First-principles data

PBEsol predicts that orthorhombic HInO<sub>2</sub> [Pmn2<sub>1</sub>, No. 31] (+1.5% strain applied along the [001] axis) has a maximum first-shell O–neighbour separation r<sub>max</sub> of 1.414 Å and a mean transverse strain ε<sub>trans</sub> of -0.445 %. PBE gives wurtzite aluminium antimonide ((11-20) in-plane biaxial strain of +2.4%, no out-of-plane cell relaxation) (remark: doubtful) a ⟨ε<sub>∞</sub>⟩ of 12.48 and an orientationally averaged refractive index in the long-wavelength limit of 3.532. When unstrained AlSb (F-43m) is measured, the refractive index is 3.4 (approximate). When unstrained AlSb (zincblende, F-43m) is measured, the electronic permittivity is 10.24 (from refractive index). PET-OMat-S (machine-learned potential) gives SnHgSeTe [Pm] a lowest q = 0 optical phonon frequency ν<sub>opt</sub> (minus sign if imaginary) of -25.25 1/cm. HSE06@PBE predicts that GaAlN2 [P3m1] (+2% biaxial strain in the (0001) plane, other dimensions held) has a theoretical minimum direct band gap of 3.628 eV. r2SCAN+D3(BJ) gives Sc4C2TeSe [R3m] an atomic volume of 22.1 Å3/atom. PBEsol gives lutetium yttrium aluminum oxide (LuYAl2O6) [P4/mmm] a formation energy per atom of -3.28 eV/atom. RPBE predicts that cubic K<sub>4</sub>SnS<sub>4</sub> [P-43m, No. 215] ((001) in-plane biaxial strain of +1.5%, no out-of-plane cell relaxation) (remark: doubtful) has a direction-averaged hole mass m<sub>h</sub> (harmonic mean) of 6.277 m0. PBE+D3(BJ) predicts that monoclinic Mo<sub>2</sub>SSe<sub>2</sub>Te [Cm, No. 8] (-1.2% strain applied along the [001] axis) (remark: doubtful) has an electron effective mass m* of 0.54 m0. PBEsol predicts that wurtzite aluminium nitride (+2% strain applied along the [11-20] axis) has an electron effective mass m* of 0.29 m0. PBEsol predicts that rhombohedral Al<sub>2</sub>NP [R3m, No. 160] ((0001) in-plane biaxial strain of -1.2%) has an atomic volume of 14.7 Å3/atom. PBEsol predicts that Ga2PAs [R3m] has a unit-cell edge length a of 3.923 Å, a cell parameter along the c axis of 38.46 Å, a density of 4.767 g/cm^3 and a mean nearest-neighbor separation of 2.385 Å. PBEsol predicts that trigonal Pb<sub>3</sub>C<sub>2</sub>Ge [P3m1, No. 156] (+4.5% strain applied along the [0001] axis) has an atomic volume of 22.6 Å3/atom. PBE gives tetragonal Cs<sub>2</sub>PbHgBr<sub>6</sub> [P4/mmm, No. 123] an atomic volume of 40.1 Å3/atom. rVV10 predicts that hexagonal tungsten(IV) sulfide ((0001) in-plane biaxial strain of +1.5%) has a lowest q = 0 optical phonon frequency ν<sub>opt</sub> (minus sign if imaginary) of 23.51 1/cm. PET-OMat-S (machine-learned potential) gives trigonal Cd<sub>5</sub>HgS<sub>2</sub>Se<sub>4</sub> [P3m1, No. 156] a lowest q = 0 optical phonon frequency ν<sub>opt</sub> (minus sign if imaginary) of 19.84 1/cm. PBE gives hexagonal HgZnS<sub>2</sub> [P6<sub>3</sub>mc, No. 186] (+1.5% strain applied along the [1-100] axis) an atomic volume of 23.5 Å3/atom. PBE gives CsCl-type PdIn (remark: without LO-TO splitting) a highest-frequency Γ mode without LO–TO splitting of 131 1/cm. PET-OMAD-S (machine-learned potential) gives WO3 [Pm-3m] (-2% biaxial strain in the (110) plane) an atomic volume of 13.4 Å3/atom. Experiment gives unstrained WO3 (P21/c) a volume of 13.24 Å³/atom (diffraction). r²SCAN gives L12 TiPt<sub>3</sub> [Pm-3m, No. 221] a ⟨v<sub>F</sub>⟩ of 3.017 10⁵ m/s. PBEsol predicts that hexagonal Pd<sub>2</sub>Ir<sub>2</sub>GeSi [P-6m2, No. 187] has a unit-cell edge length a of 4.179 Å, a cell parameter along the c axis of 5.536 Å, a density of 13.84 g/cm^3 and a mean nearest-neighbor separation of 2.516 Å. HSE06@PBE predicts that tetragonal Zr<sub>2</sub>GeSiO<sub>8</sub> [I-4, No. 82] has a theoretical E<sub>g</sub> of 6.21 eV. PBE predicts that cubic Hg<sub>3</sub>Sb<sub>2</sub> [Pn-3m, No. 224] has a density of states within about 0.2 eV of the Fermi energy of 0.487 states/eV per atom. PET-OMat-S (machine-learned potential) gives AgCl [P63mc] a B<sub>0</sub> of 29 GPa. As measured, AgCl (phase not stated) has a bulk modulus of 44.2 GPa (293 K, cubic, from single-crystal elastic constants). rev-vdW-DF2 gives cubic GeS (germanium(II) sulfide) [Fm-3m, No. 225] (fixed GeSe cell) a VRH shear modulus G of 36.65 GPa, a Hill-averaged Young's modulus of 83.29 GPa, a stiffness matrix element C11 of 100.3 GPa, a stiffness matrix element C12 of 7.09 GPa and a stiffness matrix element C44 of 31.20 GPa. PBEsol gives Eu2GaAl3 [R-3m] (-0.75% biaxial strain in the (0001) plane) a largest local spin magnetic moment μ<sub>spin</sub> of 6.525 Bohr magnetons, an energy relative to the unstrained structure of 1.182 meV atom⁻¹ and an average in-plane stress (tensile positive) of -1.091 GPa. PBE+U predicts that monoclinic Na<sub>5</sub>MnF<sub>8</sub> [C2/m, No. 12] has a unit-cell edge length a of 11.53 Å, a b lattice parameter of 6.511 Å, a cell parameter along the c axis of 6.734 Å and an angle β between the conventional lattice vectors a and c of 124.0 degrees. PBE predicts that Zr4Se3S [Pm-3m] has a B<sub>0</sub> of 114 GPa. PET-MAD-S 1.6+D3(BJ) (machine-learned potential) predicts that In2GaAlSe6 [P-6m2] (at 1 GPa) has an atomic volume of 23.8 Å3/atom. PBEsol predicts that orthorhombic B<sub>3</sub>Sb<sub>2</sub>As [Imm2, No. 44] ((001) in-plane biaxial strain of +0.75%) (remark: doubtful) has a static k value of 11.6. PBEsol gives orthorhombic GeSb<sub>2</sub>SeTe<sub>3</sub> [Imm2, No. 44] a formation energy per atom of -0.05 eV/atom. HSE03 gives tetragonal BaPbHf<sub>2</sub>O<sub>6</sub> [P4/mmm, No. 123] a theoretical E<sub>g</sub> of 4.50 eV. PBE+D3(BJ) predicts that trigonal In<sub>3</sub>GaSe<sub>3</sub>S [P3m1, No. 156] has a stiffness matrix element C13 of 12.82 GPa, a stiffness matrix element C33 of 34.59 GPa and a stiffness matrix element C44 of 9.96 GPa.